Calculated properties

Compound & Symmetry & experiment & Theory & Remark & Formation energy [eV/atom] \\
\hline
InNb$_2$C MAX phase & - & - & WC & doubtful: it includes the strain energy of another functional's geometry & -0.51 \\
LiRbSe & P4/nmm & - & PBEsol & - & -1.20 \\
GaYN$_2$ & P$\bar{4}$m2 & - & PET-MAD-S 1.6 (machine-learned potential) & - & -1.00 \\
AuIr & P$\bar{6}$m2 & - & PBEsol & - & 0.44 \\
Zr2TaC3 & P-3m1 & - & r2SCAN & - & -0.99 \\
ZnTe & R3m & ZnTe (F-43m): formation enthalpy = -119.2 kJ/mol (experimental value from handbooks) & PET-OMAD-S (machine-learned potential) & - & -0.40 \\
zincblende TaN & - & TaN (hexagonal): formation enthalpy = -251 kJ/mol (298 K) & PBEsol & - & -0.79 \\
Sc$_3$MgB$_8$ & P6/mmm & - & PBEsol & - & -0.69 \\
NbTi$_2$CN$_2$ & P3m1 & - & PET-OMAD-S (machine-learned potential) & - & -1.47 \\
AlNi & P-3m1 & AlNi (Pm-3m): formation enthalpy = -118 kJ/mol & PBEsol & - & -0.17 \\
TaWN & P3m1 & - & PBEsol & - & -0.46 \\
Zn$_2$SiO$_4$ & Fd$\bar{3}$m & Zn2SiO4 (R-3): formation enthalpy = -1643 kJ/mol (298 K, Kubaschewski's thermochemical tables) & RPBE & - & -1.78 \\
Ag2Cd & R-3m & - & MACE-MPA-0 (machine-learned potential) & - & -0.03 \\
BeLiP & P4/nmm & - & PBEsol & - & -0.60 \\
rocksalt BaS & Fm$\bar{3}$m & formation enthalpy = -463.6 kJ/mol, or -2.402 eV/atom (298.15 K, solution calorimetry and equilibria) & r2SCAN & - & -2.43 \\
Ba$_2$PI & R$\bar{3}$m & - & PBEsol & - & -1.54 \\